First-principles data

1. Al2Ge2S7 in Pmn21, (010) surface: r2SCAN meta-GGA ionization potential 6.91 eV
2. cubic MgMo₂O₄ in #227, u: 4.2, double counting: following, bands: r2scan, kelvin: 600, wavelength: 633: r2SCAN+DMFT at 600 K with U = 4.2 eV and no U on the anions, paramagnetic, from the conductivity under 0.5 eV (remark: as a metal, which may be false) DMFT plasma energy from the partial conductivity sum rule with a cutoff of 0.5 eV 3.37 eV
3. hexagonal Ti₂NbAlC₂ in #194: DFT (PBEsol) compression modulus 174 GPa
4. cubic MgCoCr₄O₈ in #216: harmonic phonons (r2SCAN+U, with PBEsol+U's Born charges) lowest ω_opt(Γ) (r2SCAN+U, < 0 if imaginary) 198 cm^-1, highest Γ-point phonon frequency without LO-TO splitting (r2SCAN+U) 685 cm^-1, lowest phonon frequency at cell-doubling wave vectors (r2SCAN+U, negative if imaginary) 110 cm^-1, frequency of the most unstable phonon mode from r²SCAN+U (negative, or 0 if all modes are stable) 0 cm^-1, maximum phonon frequency (r2SCAN+U) 703 cm^-1, centroid of the r2SCAN+U phonon DOS 414 cm^-1
5. rhombohedral MgNiPt₂O₆ (0001) surface in #146: r2SCAN+U surface energy σ 0.92 J/m2
6. orthorhombic CdAl₂S₄ in #74: PBEsol, quasi-harmonic to first order mode-averaged Grüneisen parameter at 300 K calculated with the PBEsol functional 0.35, PBEsol temperature derivative of pressure at constant volume at 300 K 0.53 MPa/K
7. Ti2Co2SnTe in I-42d: HSE06 hybrid DFT calculated direct band gap 1.35 eV
8. cubic LiY₃S₄ in #221: r2SCAN meta-GGA compression modulus 88 GPa
9. monoclinic GdB₃O₆ in #14: r2SCAN meta-GGA formation energy from the elements -2.90 eV/atom
10. TlCuTiS3 in Cmcm, (021) surface: r2SCAN meta-GGA surface energy σ 0.33 J/m2
11. monoclinic MgNiP₂O₇ in #5: r2SCAN+U, with HSE06's ε∞ ω_max(Γ) with LO–TO splitting 1242 cm^-1
12. tetragonal Li₄ReO₅ in #87: r2SCAN meta-GGA net magnetization 0.00 Bohr magnetons per atom
13. chalcopyrite Ga₀.₅Al₀.₅As, temperature: 300: r2SCAN meta-GGA c-axis phonon thermal conductivity κph at T = 300 K (Boltzmann transport equation, r²SCAN meta-GGA) 40.24 W/mK, lattice thermal conductivity enhancement on isotopic purification at 300 K (r2SCAN) 1.4 % [observed: Ga0.5Al0.5As (alloy, F-43m): thermal conductivity = 11 W/(m K) (alloy)]
14. tetragonal CdSb₂O₄ in #135, temperature: 900, bands: hse06, carriers: holes, doping: 19: strained cells' stresses (r2SCAN) longitudinal elastic constant supplied to AMSET 59 GPa
15. Cd2TeS in I-42d: r2SCAN meta-GGA net magnetization 0.00 Bohr magnetons per atom
16. hexagonal Cs₂NaAs₃O₉ in #176: r2SCAN meta-GGA mass density 3.97 g/cm3, formation energy ΔEcp relative to the most competing phases 31 meV atom⁻¹, cohesive energy (E_coh) 4.07 eV/atom
17. triclinic CoOs₂As₆ (0 0 1) surface in #2, NM calculation: r2SCAN meta-GGA surface energy σ 1.30 J/m2
18. orthorhombic Ba₂CaBi₂ in #62: r2SCAN+rVV10 formation energy from the elements -1.16 eV/atom
19. hexagonal CsICl₂ in #194: HSE06+D3 calculated bandgap 3.51 eV
20. ZnGaPS in R3m: r2SCAN meta-GGA compression modulus 82 GPa
21. monoclinic Si₃F₁₀ in #5: r2SCAN with independent particles and HSE06's gap, at long wavelengths Δn(ω→0) in the IPA 0.124, n(0) (IPA) 1.33
22. rhombohedral MgAl₂GeO₆ in #146: r2SCAN+U mass density 4.55 g/cm3
23. TiTa2O7 in C2/m: r2SCAN+U, of the electrons alone, at long wavelengths optical anisotropy Δn 0.081, index of refraction (n) 2.164 [observed: TiTa2O7 (alloy, C2/m): refractive index = 2.29 (at 589 nm, spectroscopic ellipsometry)]
24. Zn3BeS4 in P-4m2, temperature: 300: r2SCAN meta-GGA c-axis phonon thermal conductivity κph at T = 300 K (Boltzmann transport equation, r²SCAN meta-GGA) 17.14 W/mK, lattice thermal conductivity enhancement on isotopic purification at 300 K (r2SCAN) 5.7 %